Calculated properties

According to PET-MAD-S 1.6 (machine-learned potential), ordered InP0.5Sb0.5 (space group P3m1) has a volume of 30.1 Å³/atom.
According to HSE06+D3, ScClI2 (space group C2/m) has a volume of 37.3 Å³/atom.
According to DFT (PBEsol), MoO4Pt (space group I4_1md) has a volume of 11.1 Å³/atom.
At the hybrid DFT (HSE06) level, Ni3AgAu2In6 (space group R-3) (+1.5% biaxial strain in the (0001) plane) shows a volume of 20.3 Å³/atom.
At the hybrid DFT (HSE06) level, Hg2STe4Zn3 (space group R3m) shows a volume of 29.6 Å³/atom.
At the HSE06+D3 level, Al2I2SSe (space group P-1) shows a volume of 33.1 Å³/atom.
At the DFT (PBEsol) level, C3N6Y2 (space group C2/m) shows a volume of 12.5 Å³/atom.
According to HSE06+D3(BJ), S7SeTi2W2 (space group P3m1) has a volume of 17.6 Å³/atom.
At the hybrid DFT (HSE06) level, AsGa2In3N4 (space group R3m) (under uniaxial strain of +0.75% in the [0001] direction) shows a volume of 16.0 Å³/atom.
At the HSE06+D3(BJ) level, AsPTe3 (space group Cm) shows a volume of 25.6 Å³/atom.
According to hybrid DFT (HSE06), NbPd2 (space group Immm) ((100)-plane biaxial strain: -2%) has a volume of 15.2 Å³/atom.
When AsF6K (R-3) is measured, the volume is 14.17 Å³/atom (291 K, diffraction). At the MS-B86bl level, AsF6K (space group R-3) shows a volume of 16.8 Å³/atom.
As measured, unstrained AlCuO2 (R-3m) has a volume of 10.04 Å³/atom (diffraction). At the DFT (LDA) level, delafossite AlCuO2 (space group R-3m) ((10-10)-plane biaxial strain: +1%) shows a volume of 9.7 Å³/atom.
At the HISS level, MoNa2O2Se2 (space group C2/c) (remark: doubtful: it relaxed to a cell whose proportions differ from the given one's by over 8%) shows a volume of 23.5 Å³/atom.
In the lab, Lu2O7Si2 (C2/m) at ambient pressure shows a volume of 12.51 Å³/atom (293 K, diffraction). According to r2SCAN+rVV10, thortveitite-type Lu2O7Si2 (at p = 16 GPa) has a volume of 11.3 Å³/atom.
According to PET-OMat-S (machine-learned potential), BaAgSn3 (space group I4mm) has a volume of 29.8 Å³/atom.
When LiNbO3 (R3c) at ambient pressure is measured, the volume is 10.62 Å³/atom (293 K, diffraction). At the DFT (r2SCAN) level, ferroelectric LiNbO3 (space group R3c) (at 12 GPa) shows a volume of 9.7 Å³/atom.
According to DFT (r2SCAN), KGeO2H (space group Cmcm) has a volume of 22.8 Å³/atom.
According to DFT (LDA), AuY4Zn (space group P4/mmm) has a volume of 24.5 Å³/atom.
According to HISS, Au2CdS4Sn (space group I-42m) has a volume of 23.9 Å³/atom.
According to DFT (PBEsol), CuMo3 (space group Pm-3n) has a volume of 14.3 Å³/atom.
At the MACE-MPA-0 (machine-learned potential) level, InNdOSe2 (space group P4/nmm) shows a volume of 22.9 Å³/atom.
According to PET-OMAD-S (machine-learned potential), Ir4In4AlB (space group C2/m) has a volume of 16.5 Å³/atom.
According to PET-OMat-S (machine-learned potential), MAX-phase CGeV2 (at p = 9 GPa) has a volume of 11.4 Å³/atom.